Calculated properties

SnHf3O8 (P3m1, trigonal), -3% (10-10) biaxial strain / PBEsol / mean in-plane stress σ_∥ (positive = tensile) -1.959 GPa
MnCl2 (C2/m), -1% uniaxial strain along [100] / rev-vdW-DF2 / cell length a 6.244 Å / unit-cell parameter b 3.658 Å / cell parameter along the c axis 5.790 Å / density 3.160 g/cm^3 / mean nearest-neighbour distance 2.518 Å / shortest center-to-vertex distance in the Cl coordination polyhedron 2.518 Å; vs experimental value: unstrained MnCl2 (C19, R-3m): density 2.977 g/cm³
BaSrRuTiO6 (P42/mmc, tetragonal) / PBEsol (remark: doubtful: it includes the strain energy of another functional's geometry) / formation energy -2.79 eV per atom
wurtzite CdS (P63mc), at 1 GPa / Stillinger-Weber (force field) / V/N 24.4 Å³ per atom; vs experimental value: CdS (P63mc) at ambient pressure: volume 25.12 Å³/atom (diffraction)
MgTiO3 (P4mm, tetragonal) / r²SCAN / calculated lowest direct band-gap energy E_dir 3.802 eV; vs experimental value: MgTiO3 (R-3): band gap 3.7 eV (298 K)
LaAlO3 (P3m1, trigonal) / PBEsol / V/N 13.1 Å³ per atom; vs experimental value: LaAlO3 (Pm-3m): volume 11.08 Å³/atom (diffraction)
MnFeGe2 (P6/mmm), +0.5% biaxial strain in the (0001) plane / LDA / cell length a 4.921 Å / cell parameter along the c axis 7.856 Å / density 7.743 g/cm^3 / mean nearest-neighbour distance 2.428 Å / shortest center-to-vertex distance in the Ge coordination polyhedron 2.419 Å / distance from Ge to its farthest first-shell neighbor 2.460 Å
M'-YTaO4, -2.25% (001) biaxial strain / HSE06@PBE / calculated lowest direct band-gap energy E_dir 6.386 eV; vs experimental value: unstrained YTaO4 (C2/c): band gap 5.0 eV (transmittance)
Pb3SeO6 (Cmcm, orthorhombic), lattice fixed to that of Pb3SO6 / r²SCAN+rVV10 / electron effective mass 0.49 m_0
Au2AlSn (P-6m2, hexagonal) / PBEsol / density of states within about 0.2 eV of the Fermi energy 0.275 states/eV per atom / average band velocity magnitude at E_F 11.20 10⁵ m/s
MnGaF5 (Cmcm) / PBE+U / largest local magnetic moment (spin contribution) 4.690 μ_B
InGa6AlN8 (Cm), -3% uniaxial strain along [100] / PET-OMAD-S (machine-learned potential) / strain energy per atom 9.510 meV atom⁻¹ / axial stress under uniaxial loading (tensile positive) -8.561 GPa
rock-salt GdN, +0.5% (110) biaxial strain / PBE / density 9.118 g/cm^3 / mean nearest-neighbour distance 2.495 Å / shortest center-to-vertex distance in the Gd coordination polyhedron 2.495 Å / distance from Gd to its farthest first-shell neighbor 2.505 Å / lattice strain Δd/d_0 of the (110) planes -0.265 %; vs experimental value: unstrained GdN (cubic, Fm-3m): density 9.1 g/cm³ (theoretical density)
ordered Hf0.5Zr0.5C (P4/mmm, tetragonal) / LAK / formation energy -1.02 eV per atom
TiVO4 (I-4m2, tetragonal) / revTPSS / density of states within about 0.2 eV of the Fermi energy 0.528 states/eV per atom / spin polarization near the Fermi level 98.82 % / largest local magnetic moment (spin contribution) 0.990 μ_B
ordered Sn1.5GeSi0.5N4 (Pm, monoclinic), [100] axis strained by +1.5%, remaining dimensions unchanged / PBE (remark: doubtful) / m_h* (harmonic average over directions) 1.726 m_0
VCrB7C (Pm, monoclinic) / MACE-MPA-0 (machine-learned potential) / B_0 295 GPa
rutile SnO2 (P42/mnm, tetragonal) / PBE (remark: doubtful) / static dielectric constant ε_0 12.8; vs experimental value: static permittivity 9 (ceramic)
MgY2GeS6 (P-6m2, hexagonal) / PBE / calculated band-gap energy 0.00 eV
LuTaO4 (P-4m2) / PBEsol (remark: doubtful) / electron effective mass 0.64 m_0
CdSnSb2 (R3m) / PBE / density of states within about 0.2 eV of the Fermi energy 0.210 states/eV per atom / average band velocity magnitude at E_F 4.634 10⁵ m/s
PrVB2 (Pnma, orthorhombic) / PBE / cell length a 5.597 Å / unit-cell parameter b 4.195 Å / cell parameter along the c axis 10.56 Å
ordered Ga0.8Al0.2As0.2Sb0.8 (Cm, monoclinic) / LDA / formation energy -0.16 eV per atom
TiAsCl (P3m1, trigonal) / r²SCAN+rVV10 (remark: doubtful) / m_h* (harmonic average over directions) 2.688 m_0